First-principles data

crystal, space group, case, theory, remark, result, experimental value
ZrMo₃Fe₃Ge₆, Cmm2, -, rev-vdW-DF2, not the ground state, magnetic moment per atom 0.53 μ_B/atom, -
MnFeNi₂, Pmmm, under biaxial strain of +1.6% in the (001) plane, PBEsol, not the ground state, lattice parameter a 2.481 angstrom; b-axis lattice constant 3.607 angstrom; c-axis length 4.870 angstrom; D_calc 8.696 g cm⁻³; average nearest-neighbor distance ⟨d_NN⟩ 2.434 angstrom; min. Fe–1NN distance 2.435 angstrom, -
CoCu, Pmm2, under biaxial strain of +1.5% in the (001) plane, LAK, -, magnetic moment per atom 0.92 μ_B/atom, -
GeHf₃O₈, Pmmm, -, LDA, doubtful: it includes the strain energy of another functional's geometry, E_form -3.40 eV atom⁻¹, -
Nb₂CN, Imma, -, optB86b-vdW, -, electronic DOS in a window of about ±0.4 eV centered on the Fermi energy 0.373 states/eV per atom, -
TiTaS₄, P6̄m2, 0.5 GPa, rev-vdW-DF2, -, electronic DOS in a window of about ±0.2 eV centered on the Fermi energy 0.517 states/eV per atom, -
CuInSTe, I212121, -, PBEsol, -, E_form -0.32 eV atom⁻¹, -
CuZr, Pm3̄m, +0.5% [110] uniaxial strain, LDA, -, average volume per atom 16.1 Å3/atom, -
Ti, Fm-3m, -, PBE, -, elastic modulus C44 58.42 GPa; Poisson's ratio ν_H in the Hill approximation 0.342; polycrystalline longitudinal elastic wave velocity v_l 5.863 km s⁻¹; shear sound speed (polycrystalline) 2.871 km s⁻¹; Θ_D (elastic) 371.0 K, "Ti (P63/mmc): transverse speed of sound = 3.12 km/s (at room temperature); Ti (hcp, P63/mmc): Poisson's ratio = 0.34; Ti (phase not stated): longitudinal speed of sound = 6070 m/s (polycrystal, 293 K, isotropic, unbounded solid); Ti (α, P63/mmc): Debye temperature = 420 K (calorimetric)"
BaCaTi₂O₆, P4/mmm, in the unit cell of BaSrTi₂O₆, PBEsol, -, calculated energy gap 1.81 eV, -
ScZnInO₄, R3m, "+1.5% equibiaxial strain in (0001), other strain components zero", rev-vdW-DF2, -, strain energy E_s 6.480 meV atom⁻¹; mean in-plane stress σ_∥ (positive = tensile) 5.249 GPa, -
HfCo₂, Fd3̄m, 6 GPa, PET-OMAD-S (machine-learned potential), -, average volume per atom 12.6 Å3/atom, HfCo2 (Fd-3m) at ambient pressure: volume = 13.68 Å³/atom (diffraction)
SrCdAlSi2, P3m1, -, PBE+D3(BJ), -, electronic DOS in a window of about ±0.2 eV centered on the Fermi energy 0.407 states/eV per atom, -
SnGe₉Si₆, P3m1, under biaxial strain of -1.2% in the (0001) plane, PBE, -, average volume per atom 22.8 Å3/atom, -
SmCr₄Al₈, I4/mmm, -, PBE, -, average volume per atom 15.7 Å3/atom, -
Sn3S2Se, C2/m, +2% uniaxial strain along [001], rev-vdW-DF2, -, average volume per atom 25.3 Å3/atom, -
MgCdZnS₃, P3m1, -, PET-OMAD-S (machine-learned potential), -, K_0 62 GPa, -
HgBe₃S₂Te₂, P3m1, -, PET-OMat-S (machine-learned potential), -, isotropic shear modulus μ (Hill approximation) 30.49 GPa; polycrystalline Young's modulus (Hill) 78.08 GPa; elastic modulus C11 94.35 GPa; elastic modulus C12 42.23 GPa; elastic modulus C13 30.48 GPa; elastic modulus C33 142.9 GPa, -
In₆SbAs₅, P3m1, -1% [0001] uniaxial strain, r2SCAN, -, mean lateral strain ε_lat 0.233 %, -
2H beta-CuCNS, -, -, PBEsol0, -, calculated energy gap 3.64 eV, band gap = 3.6 eV
Ti4CN3, Pm-3m, -, TPSS, -, E_form -1.65 eV atom⁻¹, -
CrGaS₂I₂, -, freestanding sheet, PBEsol+U, -, ionisation energy 5.78 eV, -
MgMn, Pm3̄m, -, r2SCAN, -, lattice parameter a 3.283 angstrom; D_calc 3.719 g cm⁻³; average nearest-neighbor distance ⟨d_NN⟩ 2.843 angstrom, -
MnFe₆Pt, Cmmm, -, PET-OMat-S (machine-learned potential), -, isotropic shear modulus μ (Hill approximation) 66.95 GPa; polycrystalline Young's modulus (Hill) 175.9 GPa; Poisson's ratio ν_H in the Hill approximation 0.314; polycrystalline longitudinal elastic wave velocity v_l 4.954 km s⁻¹; shear sound speed (polycrystalline) 2.579 km s⁻¹; Θ_D (elastic) 374.6 K, -